Calculated properties

We ran r2SCAN+rVV10 on Mg3WAs3 (magnesium tungsten arsenide) in Cmcm, no. 63 and found that its calculated band gap is 0.00 eV.

We ran PBEsol on CsSrAs (cesium strontium arsenide) in P4/nmm, no. 129 and found that its hole mass (harmonic mean over directions) is 0.914 m_e, its shear modulus (Hill average) is 8.36 GPa, its Young's modulus (Hill average) is 21.85 GPa, its elastic constant C11 is 36.19 GPa and its elastic constant C12 is 5.69 GPa.

When Ti3Mn in Immm is calculated with HSE06, the volume is 15.1 Å³ per atom.

When the Zr-Co compound Zr5Co in P4/mmm, no. 123 is calculated with PBEsol+SOC, the density of states within about 0.2 eV of the Fermi level is 1.125 states/eV per atom.

When GaAl3N4 (gallium aluminum nitride) in C2/m, no. 12 (-1% biaxial strain parallel to (001)) is calculated with PBEsol, the energy relative to the unstrained cell is 3.202 meV/atom and the mean in-plane stress, positive in tension is -5.726 GPa.

When AgMg2GaSe4 (silver magnesium gallium selenide) in I-42m, no. 121 is calculated with LAK (remark: doubtful: it includes the strain energy of another functional's geometry), the energy of formation is -1.00 eV per atom.

When Pt4ZnCuAl2 in Cmmm is calculated with N12, the volume is 13.9 Å³ per atom.

In experiments on Si0.75Ge0.25 (diamond-type random alloy, Fd-3m), the highest zone-centre phonon is 502 cm⁻¹ (film, 300 K, Raman scattering). We ran PBEsol on GeSi3 in P-4m2 (at 1 GPa) (remark: without LO-TO splitting) and found that its top optical phonon is 493 cm⁻¹.

We ran SevenNet-0+D3(BJ) (machine-learned potential) on GeIn2MgO6 in R3, no. 146 (remark: without LO-TO splitting) and found that its top optical phonon is 624 cm⁻¹.

We ran PBEsol on Au2CrO2 in P-3m1 (-0.5% biaxial strain in the (0001) plane) (remark: without LO-TO splitting) and found that its top optical phonon is 549 cm⁻¹.

When CGe8Si3 in P3m1 is calculated with HSE06, the volume is 20.2 Å³ per atom.

We ran HSE06 on YNbO4 (yttrium niobate) in C2/m, no. 12 and found that its mean electron mass is 1.15 electron masses.

When L12 trinickel aluminide is calculated with HSE06, the lowest optical phonon at the zone centre (negative if imaginary) is 214.8 cm⁻¹.

We ran vdW-DF2 on NaAgC2 (sodium silver carbide) in P4/mmm, no. 123 and found that its elastic constant C13 is 4.83 GPa, its elastic constant C33 is 297.9 GPa, its elastic constant C44 is 3.39 GPa and its Poisson's ratio (Hill average) is 0.295.

We ran HSEsol on the Ba-Sr-Mg compound Ba3SrMg4 in Im-3m, no. 229 and found that its calculated band gap is 0.00 eV.

We ran PBEsol on CdCu2S2Se2Si in Fmm2, no. 42 and found that its bulk modulus is 77 GPa.